We ran PET-OMat-S (machine-learned potential) on W$_2$IrPt (space group Pmm2) and found that its formation energy is -0.28 eV/atom. When Ba2ReH7 (space group Cm) (-0.8% biaxial strain in the (001) plane) is calculated with r2SCAN meta-GGA, the calculated smallest direct gap is 1.943 eV. When Sn$_2$PbSi (space group P$\bar{6}$m2) (-1% uniaxial strain parallel to [0001]) is calculated with r2SCAN meta-GGA, the volume is 32.3 Å³/atom. We ran DFT (PBEsol) on titanium monotelluride (TiTe) (space group Pnma) and found that its volume is 20.6 Å³/atom. As measured, TiTe (P63/mmc) has a volume of 20.34 Å³/atom (diffraction).